Calculated properties

With MS2, we obtain for Y₂RuCo₃ intermetallic (space group R3̄m) a density of states within about 0.2 eV of the Fermi level of 0.672 states/eV per atom, a spin polarisation near the Fermi level of 3.37 % and a largest spin moment on one atom of 1.364 μB. With HSE12s, we obtain for GdScCu4 (space group Pnnm) (remark: doubtful: it includes the strain energy of another functional's geometry) an energy relative to the Pmna order of -1.819 meV/atom. Calculations on ScPt₅Sn₂ intermetallic (space group I4/mmm) with r2SCAN yield a calculated band gap of 0.00 eV. With MACE-MPA-0 (machine-learned potential), we obtain for the strontium lutetium niobium oxide Sr₂LuNbO₆ (space group C2/m) a bulk modulus of 137 GPa. With r2SCAN, we obtain for FeIrCuZn (space group F-43m) a mean Fermi velocity of 4.206 10⁵ m/s, a spin polarisation near the Fermi level of -48.91 % and a largest spin moment on one atom of 3.143 μB. With LDA, we obtain for C1 I1 N1 (space group P4/nmm) a hole mass (harmonic mean over directions) of 1.481 m_e, an elastic constant C11 of 5.74 GPa, an elastic constant C12 of 7.15 GPa, an elastic constant C13 of 5.22 GPa and an elastic constant C33 of 157.7 GPa. With r2SCAN, we obtain for the barium strontium antimonide Ba₂SrSb₂ (space group P3̄m1) (remark: without LO-TO splitting) a highest zone-center phonon of 119 cm-1. Calculations on W2TiTe6 (space group P-6m2) with r²SCAN+rVV10 yield a volume of 27.3 Å³/atom. With PBEsol, we obtain for Ti2Co4CuRh (space group P4/mmm) a volume of 11.7 Å³/atom. Calculations on the strontium magnesium iridium silicide SrMg₂Ir₄Si₄ (space group I4̄2m) (under 2.5 GPa) with MACE-MPA-0 (machine-learned potential) yield a volume of 17.9 Å³/atom. With r2SCAN, we obtain for Y₄Rh₃Pt intermetallic (space group P4/mmm) (+3% (110) biaxial strain) (remark: doubtful) an energy relative to the unstrained cell of 18.68 meV/atom. Calculations on the cesium manganese iodide Cs₂MnI₆ (space group Fm3̄m) with PBEsol yield a lowest optical phonon at the zone centre (negative if imaginary) of 28.85 cm⁻¹. With HSE06, we obtain for Ta₂Ru₄CoNi intermetallic (space group P4/mmm) a density of states within about 0.2 eV of the Fermi level of 0.601 states/eV per atom. With r²SCAN+D3(BJ), we obtain for In2IBr (space group C2/m) (remark: doubtful: it relaxed to a cell whose proportions differ from the given one's by over 8%) a formation energy of -0.73 eV/atom. Calculations on the barium tin oxide Ba₃SnO₅ (space group P4̄3m) (in the Ba₃GeO₅ lattice) with r2SCAN yield a shear modulus (Hill average) of 18.83 GPa, a Young's modulus (Hill average) of 53.06 GPa, an elastic constant C11 of 111.1 GPa, an elastic constant C12 of 89.33 GPa and an elastic constant C44 of 27.22 GPa. With HISS, we obtain for Ta2W3Co4 (space group P-3m1) (on the lattice of Ta2W3Mo4) a density of states within about 0.2 eV of the Fermi level of 0.322 states/eV per atom, a spin polarisation near the Fermi level of 38.90 % and a largest spin moment on one atom of 2.027 μB. Calculations on Ga2 In1 Pt8 Ti2 Zn3 (space group I4/mmm) with PBEsol yield a formation energy of -0.64 eV/atom. Calculations on Mo2 S1 Se7 W2 (space group P3m1) (+1.5% (0001) biaxial strain) with LDA (remark: doubtful: the gap is so narrow that the bands may be inverted) yield a hole mass (harmonic mean over directions) of 1.042 m_e. Calculations on NiAs-type magnesium telluride (space group P6₃/mmc) (under uniaxial strain of -0.5% in the [11̄00] direction) with HSE06 yield a volume of 26.0 Å³/atom. When unstrained MgTe (P63mc) is measured, the volume is 33.00 Å³/atom (diffraction). With PBEsol, we obtain for Ca2 Cu3 Ge2 P2 Pd1 (space group C2) a volume of 16.3 Å³/atom. Calculations on GeBr₂ (germanium(II) bromide) (space group P6₃mc) with LDA yield an electron effective mass of 0.33 m_e. Calculations on CaTiSeO6 (space group P-31m) with vdW-DF-cx+U yield a magnetic moment of 0.06 μB/atom. Calculations on ScTa₆Nb₂ intermetallic (space group P3̄m1) with HSE06 (remark: doubtful) yield a density of states within about 0.2 eV of the Fermi level of 0.797 states/eV per atom. With LDA, we obtain for O4 Pt1 Se1 (space group Cmcm) an electron effective mass of 0.53 m_e.